crystal	symmetry	theory	atomic volume [Å^3/atom]	experiment
hexagonal Fe2CuGe	P63/mmc	r2SCAN	13.3	-
rhombohedral Rb3Cu2Cl9	R-3c	r2SCAN	26.6	-
CaZr5C3	P4/mmm	r2SCAN	17.8	-
orthorhombic CrRuO5	Pnma	r2SCAN+rVV10	12.7	-
monoclinic YBi2SbTe6	P2/m	r2SCAN+rVV10	34.6	-
hexagonal BaSiBi	P63/mmc	r2SCAN	34.1	-
orthorhombic Zr3V5Bi	Ama2	r2SCAN	18.4	-
monoclinic In2HfGeTe6	P21/m	r2SCAN+rVV10	31.3	-
tetragonal Nb4BeSi	P4/mcc	r2SCAN	15.6	-
tetragonal FeRhAl2	P4/mmm	r2SCAN	12.9	-
tetragonal Ta3Bi	P4/mmm	r2SCAN+rVV10	21.2	-
trigonal W3SiN5	P-3	r2SCAN	10.5	-
rhombohedral Hf5C2	R-3m	r2SCAN	17.1	-
monoclinic Y2BiO5	P21/c	r2SCAN+rVV10	14.6	-
tetragonal Li2Ba2B15	P4/mmm	r2SCAN	10.2	-
cubic barium dichloride	-	r2SCAN+rVV10	32.3	volume = 32.95 Å³/atom (diffraction)